Simulation summary

| formula | symmetry | case | observed | theory | remark | result |
|---|---|---|---|---|---|---|
| V$_2$OF$_9$ | Cm, #8 | - | - | r2SCAN+U+rVV10 | - | ρ$_{calc}$ 3.00 g/cm³; signed distance to the hull of all other phases (positive above) 44 meV/atom |
| Bi$_2$WO$_6$ | Pbcn, #60 | - | Bi2WO6 (Pca21): volume 13.55 Å³/atom (diffraction) | r2SCAN | - | mean atomic volume 14.0 Å^3/atom |
| Sr4Hf3O10 | I4/mmm | - | - | the Bethe-Salpeter equation (on r2SCAN's bands) | - | BSE binding energy of the lowest singlet exciton 0.363 eV; singlet–triplet energy gap ΔE$_{ST}$ 2.7 meV; oscillator strength of the first bright exciton along its strongest polarization direction 0.6 per nm³; total oscillator strength per unit volume of the lowest-energy bright exciton 0.39 per nm³; energy difference ΔE between the first non-dark singlet state and the lowest singlet state 15 meV; energy of the first bright exciton relative to the lowest singlet exciton 15 meV |
| ordered Mg$_{0.8}$Cd$_{0.2}$S | P3m1, #156 | - | - | r2SCAN | - | degree of cancellation of the positive thermal expansivity contribution by negative-γ phonon modes at room temperature (r2SCAN meta-GGA) 37 %; r2SCAN full-QHA average linear CTE at room temperature 5.1 ppm/°C; mean linear CTE mismatch with 17 × 10⁻⁶/K at room temperature (r2SCAN) 12.0 ppm/°C |
| La$_2$TiNbO$_3$N$_3$ | Pm, #6 | - | - | r2SCAN | - | magnetization M 0.00 μB per atom |
| Ca$_3$MgPd$_2$Ag | Cmcm, #63 | spin-orbit: if heavy | - | r2SCAN | - | 300 K resistivity of 8-nm-wide square nanowires from r2SCAN, corrected for spin-orbit interaction where applicable 24.6 uOhm cm |
| Ta$_4$ReRu | Cmmm, #65 | - | - | r2SCAN | - | formation enthalpy -0.40 eV per atom |
| Li$_2$BaGeSe$_4$ | I-42m, #121 | - | band gap 2.4 eV (powder) | HSE06 | - | computed direct band gap 2.27 eV |
| Li2Y2MgHfZr3N8 | P3m1 | - | - | phonons alone in PBEsol, at 300 K | - | electron mean free path λ (300 K) 8.7 nm |
| ordered ZnGa$_{0.5}$Al$_{1.5}$ | P6$_3$/mmc, #194 | - | - | r2SCAN, for the best-conducting or the mean polarisation | - | ħω_p of the lowest plasmon (most conductive polarisation or polarisation average) 14.73 eV |
| CsCu$_3$Se$_3$ | P6$_3$/mcm, #193 | - | - | r2SCAN+rVV10 | - | mean atomic volume 35.1 Å^3/atom |
| BeS$_2$ | P-42$_1$m, #113 | - | - | HSE06 | - | computed E$_g$ 3.52 eV |
| Ga2Ge2Se | I41/amd | (215) surface | - | r2SCAN | - | work function Φ 4.80 eV |
| Sr$_2$Al$_3$ | Fdd2, #43 | - | - | r2SCAN | - | bulk elastic modulus 39 GPa |
| NbMo$_2$Al | Ama2, #40 | - | - | r2SCAN | - | bulk elastic modulus 212 GPa |
| Al2WSiON4 | P63mc | - | - | r2SCAN+rVV10 | - | highest directional κ$_L$ at room temperature (r2SCAN+vdW) 191.6 W/m-K |
| γ-In$_2$Se$_3$ | - | - | - | HSE06 with spin-orbit coupling where it matters, at 300 K | - | m*$_{DOS}$,e (HSE06) 0.16 m0 |
| Zr$_4$C$_3$O | Pm-3m, #221 | - | - | r2SCAN | - | bulk elastic modulus 234 GPa |
| Cs$_4$MgBi$_2$ | Pbca, #61 | temperature: 300 | - | Boltzmann equation in PET-MAD, on a structure that the potential relaxed and DFT didn't | - | relative coherence contribution to the lattice thermal conductivity at room temperature (BTE, machine-learned potential) 39.99 %; 4ph share of the total scattering rate of heat-carrying phonons at room temperature (phonon BTE with an ML potential) 15.8 %; phonon mean free path at 50% cumulative lattice thermal conductivity at room temperature (BTE, machine-learning potential) 9.1 nm; MLIP lattice thermal conductivity in the a direction at room temperature from the phonon BTE 0.21 W/m-K; MLIP-based phonon thermal conductivity in the b direction at room temperature from Boltzmann transport theory 0.24 W/m-K; κ$_L$ along c at room temperature (MLIP-BTE) 0.26 W/m-K |
| (11-21)-oriented RbGa$_5$SnP$_6$ surface | P3m1, #156 | - | - | r2SCAN | may be polar | surface energy 0.82 J m⁻² |
| PtAu4H | R-3m | - | - | r2SCAN+D4 | - | ρ$_{calc}$ 18.13 g/cm³; N(E$_F$) 0.27 per eV per atom |
| V$_2$Mo$_3$O$_{14}$ | Pmn2$_1$, #31 | - | - | r2SCAN+U | - | low-frequency dielectric constant 46.6 |
| (11-20)-oriented KAu$_5$ surface | P6/mmm, #191 | - | - | r2SCAN | - | surface energy 0.84 J m⁻² |
| Ta2Fe4GaAl | P4/mmm | - | - | PBEsol | - | ρ$_{calc}$ 11.35 g/cm³; signed distance to the hull of all other phases (positive above) 0 meV/atom |
| (0001)-oriented Ba$_3$Ir$_2$O$_9$ surface | P6$_3$/mmc, #194 | - | - | r2SCAN | - | surface energy 0.34 J m⁻² |
| (01-11)-oriented Cs$_2$BiTe$_2$I surface | P-3m1, #164 | - | - | r2SCAN+rVV10 | - | surface energy 0.27 J m⁻² |
| AgBi$_8$Cu$_7$O$_8$Se$_2$S$_6$ | Pm, #6 | gap: HSE06 | - | r2SCAN+rVV10 with the gap of HSE06, with independent particles | - | thickness giving an optical density (OD) of 3 at a wavelength of 193 nm 51 nm; film RI at 193 nm 2.57; k$_{film}$(193 nm) 2.00 |
| TlCoAsO$_4$ | P2$_1$, #4 | temperature: 300 | - | Boltzmann equation in PET-OMat, on a structure that the potential relaxed and DFT didn't | - | MLIP-BTE ⟨κ$_{lat}$⟩ at room temperature 0.54 W/m-K; largest principal value of the lattice thermal conductivity tensor at room temperature (machine learning interatomic potential, phonon BTE) 0.73 W/m-K; lattice thermal conductivity along the least conductive direction at room temperature (BTE, machine-learned potential) 0.39 W/m-K; ratio of κ$_L$ along the most conductive direction to that along the least conductive at room temperature (Boltzmann transport, ML interatomic potential) 1.89; Tr(κ$_L$)/3 of the isotope-pure crystal at room temperature from the phonon Boltzmann equation with an ML interatomic potential 0.54 W/m-K; mean relative phonon linewidth at room temperature (BTE, machine-learning potential) 7.19 % |
| (111)-oriented Sc$_2$GaSi surface | Amm2, #38 | - | - | r2SCAN | - | surface energy 1.30 J m⁻² |
| (211)-oriented BeSnP$_2$ surface | I-42d, #122 | - | - | r2SCAN | may be polar | surface energy 1.07 J m⁻² |
| wurtzite AlN | P63mc | temperature: 300, grain: 20 | thermal conductivity 2.85 W/(cm K) (2H) | r2SCAN | - | κ$_L$ along c at room temperature (r2SCAN-BTE) 311.42 W/m-K |
| GaAlSi2Se2 | P-3m1 | temperature: 300, mass of: Ga, mass: 130.0 | - | Boltzmann equation in r2SCAN+D4, with Ga's mass set to 130 | - | wave-like tunneling fraction of the lattice thermal conductivity at room temperature from the Boltzmann transport equation in r2SCAN with the mass of one element altered 0.52 %; four-phonon contribution to the total scattering rate of heat-carrying phonons at room temperature with one element's mass modified (BTE, r2SCAN) 7.8 %; phonon MFP at 50% κ$_L$ accumulation at room temperature from the r2SCAN BTE with the atomic mass of one element modified 84.6 nm; r2SCAN phonon thermal conductivity in the a direction at room temperature from Boltzmann transport theory with one element's mass artificially altered 25.92 W/m-K; b-direction κ$_{ph}$ at room temperature from the Peierls–Boltzmann equation at the r²SCAN level, with one element assigned a different atomic mass 25.92 W/m-K; r²SCAN Boltzmann transport lattice thermal conductivity κ$_{lat}$ along c at room temperature with an artificial mass for one element 0.74 W/m-K |